Calculated properties

compound & space group & method & volume [Å³/atom] & lab value \\
\hline
HfInIrMg & P4mm, #99 & r2SCAN & 18.9 & - \\
AgBa$_2$Mg & R3m, #160 & r2SCAN+rVV10 & 43.0 & - \\
K$_4$Pu$_3$S$_8$Ti & R-3m, #166 & r2SCAN+rVV10 & 25.3 & - \\
delafossite cuprous ferrite & - & PBE0 & 11.4 & volume 11.41 Å³/atom (diffraction) \\